First-principles data

DFT (PBEsol) predicts that Ag3BiSe4 (#12) has a ΔE_f of -0.13 eV/atom. MS0 gives Ir2CuGa (#225) a near-Fermi-level density of states (DOS, window half-width ≈ 0.2 eV) of 0.982 states/eV per atom and a Fermi-surface average of v_F of 3.802 10⁵ m/s. r2SCAN meta-GGA gives Mg2SiO4 (#122) (P = 1.5 GPa) an atomic volume of 10.8 Å³/atom. As measured, Mg2SiO4 (Pnma) at ambient pressure has a volume of 10.37 Å³/atom (298 K, diffraction). PET-MAD-S 1.6 (machine-learned potential) gives WTiSn2S8 (#12) an atomic volume of 22.4 Å³/atom. HSE06 hybrid DFT predicts that ordered PbS0.25Se0.75 (#123) has a lowest zone-center optical phonon frequency (negative if imaginary) of -50.87 cm⁻¹. HSE06 hybrid DFT predicts that CaMg2P2O8 (#147) has a calculated direct band gap of 6.809 eV. r2SCAN meta-GGA predicts that ordered MnS0.8Se0.2 (#8) (remark: not the ground state) has an atomic volume of 23.2 Å³/atom. DD-r2SCANH+SOC predicts that ordered Cs0.5Rb0.5LiZnO2 (#21) has a calculated bandgap of 5.51 eV.